DFT results

crystal; symmetry; case; method; remark; highest zone-center phonon [cm⁻¹]; measured
tetragonal NbRu₂Pt; No. 123; +1.12% shear, axes [100] and [001]; PET-OMat-S (machine-learned potential); without LO-TO splitting; 197; -
trigonal Cu₃PtNi₂; No. 156; -; PET-OMat-S (machine-learned potential); without LO-TO splitting; 276; -
trigonal HfSeTe; No. 156; +2% (0001) biaxial strain; r2SCAN+D3(BJ); without LO-TO splitting; 196; -
monoclinic Na₂ThSnS₄; No. 10; -; hybrid DFT (HSE06); without LO-TO splitting; 295; -
rhombohedral LiFeHf₂O₆; No. 146; -; hybrid DFT (HSE06); without LO-TO splitting; 723; -
trigonal TiPt₂Se₆; No. 164; pressurized to 8 GPa; GFN1-xTB (tight binding); without LO-TO splitting; 282; -
NiAs-type baria; -; uniaxially strained by -1.2% along [1-100]; WC; without LO-TO splitting; 431; unstrained BaO (Fm-3m): highest zone-centre phonon 146 cm⁻¹ (infrared TO mode)
monoclinic Cd₃AsClI₂; No. 6; -; DFT (r2SCAN); without LO-TO splitting; 239; -
rhombohedral InAl₄AsSb₄; No. 160; -; PET-OMat-S (machine-learned potential); without LO-TO splitting; 340; -
monoclinic BiRhBr₆; No. 5; -; PET-MAD-S 1.6+D3(BJ) (machine-learned potential); without LO-TO splitting; 246; -
CdZn3S2Te2; R3m; -; Stillinger-Weber (force field); without LO-TO splitting; 435; -
rhombohedral Ta₂BeNb₃; No. 166; -; DFT (r2SCAN); without LO-TO splitting; 597; -
Mo2NiGa; F-43m; on the lattice of Fe2NiGa; PET-OMat-S (machine-learned potential); without LO-TO splitting; 305; -
rhombohedral CaCuF₆; No. 148; -1.6% (0001) biaxial strain; DFT (r2SCAN); without LO-TO splitting; 575; -
tetragonal NaGaO₂ (sodium metagallate); No. 122; -3% equibiaxial strain in (100), other strain components zero; DFT-PBEsol; without LO-TO splitting; 733; -
tetragonal Fr₂MgH₄; No. 139; -; DFT (r2SCAN); without LO-TO splitting; 1066; -
Al2PSb; P3m1; +3% biaxial strain in the (0001) plane; PET-OMAD-S (machine-learned potential); without LO-TO splitting; 396; -
cubic RuCuZnSn; No. 216; -; HSEsol; "doubtful: differences from other cells or methods may come from unequal k-meshes, smearings or other settings; without LO-TO splitting"; 198; -
rhombohedral BePb₄SSe₄; No. 160; -; MACE-MPA-0 (machine-learned potential); without LO-TO splitting; 379; -
Ca2GeI6; R-3m; on the lattice of Sr2GeI6; rVV10; without LO-TO splitting; 209; -
cubic LaPdSb; No. 216; -; DFT-PBEsol; without LO-TO splitting; 148; -
tetragonal GdIr₂Ga₂; No. 139; uniaxially strained by -2% along [001]; DFT (r2SCAN); without LO-TO splitting; 272; -
orthorhombic YNi₄Sn; No. 65; -; DFT-PBEsol; without LO-TO splitting; 319; -
cubic InSnSb; No. 216; -; DFT-PBEsol; without LO-TO splitting; 89; -